| compound | symmetry | case | method | remark | result | observed |
|---|---|---|---|---|---|---|
| rhombohedral CdHfF6 | R-3, rhombohedral | - | DFT-r2SCAN | - | electron effective mass m* 0.64 m_e | - |
| hexagonal YNiIn | P-62m, hexagonal | - | DFT-PBEsol | - | average volume per atom 19.4 A^3/atom | - |
| Co8TiMn3Ga4 | Pm-3m | - | SevenNet-0 (machine-learned potential) | - | average volume per atom 11.9 A^3/atom | - |
| kotulskite (PdTe) | P63/mmc, hexagonal | - | DFT-r2SCAN | - | Debye temperature from elastic wave velocities 177.5 K | Debye temperature 213 K (NiAs-type hexagonal, single crystal, calorimetric, low-temperature specific heat) |
| LiCrTe2 | P-3m1 | spins parallel | DFT (LDA) | - | net magnetization 0.75 μB per atom | - |
| orthorhombic Hf5ZrMnMg5 | Imm2, orthorhombic | - | DFT-HSE06 | doubtful: it includes the strain energy of another functional's geometry | formation energy from the elements 0.26 eV atom⁻¹ | - |
| tetragonal Y2AuPd3 | P4mm, tetragonal | under uniaxial strain of +0.5% in the [100] direction | BLYP | doubtful | average DOS within approximately ±0.2 eV of the Fermi level 0.398 states/eV per atom | - |
| rhombohedral Sc2InO | R-3m, rhombohedral | - | DFT-r2SCAN | - | c13 60.26 GPa; c33 208.0 GPa; c44 72.81 GPa; ν_H 0.227; polycrystalline longitudinal elastic wave velocity v_l 6.095 km/s; polycrystalline transverse sound velocity 3.622 km/s | - |
| monoclinic Ca2LaYMg4Si4 | C2/m, monoclinic | - | DFT-r2SCAN | - | average DOS within approximately ±0.4 eV of the Fermi level 0.332 states/eV per atom | - |
| rhombohedral Ru2HfVN4 | R3m, rhombohedral | - | WC | - | net magnetization 0.12 μB per atom | - |
| tetragonal Na3TaSe4 | I-42m, tetragonal | - | PET-OMAD-S (machine-learned potential) | - | bulk modulus B_0 20 GPa | - |
| TaCo2Al | Fm-3m | -0.5% biaxial strain in the (001) plane | PET-OMat-S (machine-learned potential) | - | average volume per atom 13.1 A^3/atom | - |